DFT results

[LDA] Sr₃Fe₂O₅Br₂ [I4/mmm], [001] axis strained uniaxially by +0.75%: density of states within about 0.4 eV of the Fermi level = 0.357 states/eV per atom, spin polarisation near the Fermi level = -25.78 %, largest spin moment on one atom = 3.187 μB; vs experiment: unstrained Sr3Fe2O5Br2 (I4/mmm): ordered moment = 4.07 μB (for Fe, 2 K, neutron powder diffraction)
[PBEsol] W2V5N7 [P-6m2]: density of states within about 0.4 eV of the Fermi level = 0.340 states/eV per atom
[optB86b-vdW] HfZrTiN₃ [C2]: density of states within about 0.4 eV of the Fermi level = 0.383 states/eV per atom
[LDA] Ga₆N₃P₂As [P3m1], +2.4% (0001) biaxial strain, out-of-plane dimension fixed: density of states within about 0.4 eV of the Fermi level = 0.075 states/eV per atom
[TPSS] W₂NbCN₂ [Cm], Cm ordered phase, 44% dissimilar pairs: density of states within about 0.4 eV of the Fermi level = 0.383 states/eV per atom
[PBEsol] Mo3P [I-42m], +0.8% uniaxial strain along [100]: density of states within about 0.4 eV of the Fermi level = 0.688 states/eV per atom, energy relative to the unstrained cell = 0.743 meV/atom, uniaxial stress, positive in tension = 2.038 GPa
[SCAN] W₂Re₂S₃Se₅ [P3m1]: density of states within about 0.4 eV of the Fermi level = 0.410 states/eV per atom
[r2SCAN] WC₂SiO₈ [Pm] (remark: doubtful: a missing or small moment may come from starting with too little spin, or none): density of states within about 0.4 eV of the Fermi level = 0.170 states/eV per atom
[PBE] Ni₇Al₂Ge₂ [P6̄m2], -2.25% (0001) biaxial strain, out-of-plane dimension fixed: density of states within about 0.4 eV of the Fermi level = 0.480 states/eV per atom
[PBEsol] ordered Sn₀.₂₅Si₀.₂₅Ge₀.₅ [P31m], (0001)-plane biaxial strain: +3%: density of states within about 0.4 eV of the Fermi level = 0.112 states/eV per atom, energy relative to the unstrained cell = 18.87 meV/atom, mean in-plane stress, positive in tension = 3.997 GPa
[rev-vdW-DF2] ordered Si₃.₅Ge₁.₅C₂ [R3m]: density of states within about 0.4 eV of the Fermi level = 0.254 states/eV per atom
[PBE] HfNbC₂ [Fd3̄m]: density of states within about 0.4 eV of the Fermi level = 0.305 states/eV per atom, energy relative to the P4/mmm order = -17.70 meV/atom
[PBE] Co₃Zn₂ [R3̄m], (112̄0)-layered antiferromagnetic order: density of states within about 0.4 eV of the Fermi level = 1.458 states/eV per atom, largest spin moment on one atom = 0.968 μB, energy relative to the ferromagnetic start = 130.3 meV per Co atom
[PBEsol] Pt8Ge3Si5 [Pm]: density of states within about 0.4 eV of the Fermi level = 0.279 states/eV per atom
[PBE] 4Hb-TaSe₂ [P6₃/mmc], (0001)-plane biaxial strain: -1.2%: density of states within about 0.4 eV of the Fermi level = 0.514 states/eV per atom
[rSCAN] TiTa₂NbAl₁₂ [Pmmm]: density of states within about 0.4 eV of the Fermi level = 0.228 states/eV per atom
[PBE] Sn₃Si₄C₅Ge₂ [Cm], at a pressure of 3 GPa: density of states within about 0.4 eV of the Fermi level = 0.184 states/eV per atom
[r²SCAN+rVV10] Sn8SSe4Te3 [Pm], on the lattice of Ge8SSe4Te3: density of states within about 0.4 eV of the Fermi level = 0.105 states/eV per atom
[optB88-vdW] ordered HfSe₁.₂₅Te₀.₇₅ [Cm], Cm ordered phase, 54% dissimilar pairs: density of states within about 0.4 eV of the Fermi level = 0.171 states/eV per atom
[PBEsol] Ru₂CoIrSi₈ [R3m], at a pressure of 6 GPa: density of states within about 0.4 eV of the Fermi level = 0.391 states/eV per atom
[LAK] InWO₃ [Pm3̄m], initial structure: R3c (remark: doubtful): density of states within about 0.4 eV of the Fermi level = 0.248 states/eV per atom
[PBE] ZrMo2ReS8 [P3m1] (remark: doubtful): density of states within about 0.4 eV of the Fermi level = 0.282 states/eV per atom
[WC] Ba₅Bi₃ [P6₃/mcm], [11̄00] axis strained uniaxially by +1% (remark: doubtful): density of states within about 0.4 eV of the Fermi level = 0.379 states/eV per atom
[r2SCAN] SbP₅As₆ [Cm]: density of states within about 0.4 eV of the Fermi level = 0.132 states/eV per atom
[LDA] CrMnV2O7 [C2]: density of states within about 0.4 eV of the Fermi level = 0.289 states/eV per atom, spin polarisation near the Fermi level = 65.49 %, largest spin moment on one atom = 4.127 μB
[r²SCAN+D3(BJ)] TaWSSe₃ [Pm]: density of states within about 0.4 eV of the Fermi level = 0.302 states/eV per atom
[PBE] ZrWSn₂Se₄S₄ [C2/m], (100)-plane biaxial strain: +1.5% (remark: doubtful: the average over energy may be far from the value at the Fermi level itself, and can even change the other way): density of states within about 0.4 eV of the Fermi level = 0.430 states/eV per atom
[r2SCAN] Sn₅Si₇ [Cm]: density of states within about 0.4 eV of the Fermi level = 0.059 states/eV per atom
[rSCAN] Ti₇SiC₈ [P3m1]: density of states within about 0.4 eV of the Fermi level = 0.432 states/eV per atom
[vdW-DF2] Si2GeSn [Cm]: density of states within about 0.4 eV of the Fermi level = 0.105 states/eV per atom
[PBE] Mg2La [Cmcm]: density of states within about 0.4 eV of the Fermi level = 0.776 states/eV per atom
[PBE] BaZrNi8Sn2 [Cmmm], -1.5% uniaxial strain along [100]: density of states within about 0.4 eV of the Fermi level = 0.950 states/eV per atom, energy relative to the unstrained cell = 1.475 meV/atom, uniaxial stress, positive in tension = -1.800 GPa